Simulation summary

## trigonal Sc2GaN3(10-10) in P-3m1, t_film = 10.8 Å
PBEsol results
electron affinity: 3.28 eV

## ferroelectric lithium niobate(11-20) in R3c, t_film = 5.1 Å
PBEsol results
electron affinity: 2.79 eV
measured: LiNbO3 (R3c): electron affinity = 1.5 eV

## rhombohedral caesium oxide (Cs2O) in R-3m, (11-20) surface plane, t_film = 6.4 Å
AM05 results
electron affinity: 0.51 eV
measured: Cs2O (R-3m): electron affinity = 0.6 eV

## monoclinic SnPtS4 in C2/m, two-dimensional crystal, 1 ML
PBE+D3(BJ) results
electron affinity: 4.83 eV

## ε-indium monoselenide in P-6m2, two-dimensional crystal, N = 3 layers
r2SCAN results
electron affinity: 4.59 eV
measured: InSe (layered, R3m): electron affinity = 4.45 eV (few layers)

## monoclinic ZnSnAsP(010) in Cc, t_film = 8.1 Å
LDA results
electron affinity: 4.67 eV

## rhombohedral MgZn4SSe4(11-20) in R3m, t_film = 8.0 Å
PBEsol results
electron affinity: 3.72 eV

## tetragonal Sr2TiSnO6(100) in I4/m, t_film = 5.6 Å
PBEsol results
electron affinity: 2.38 eV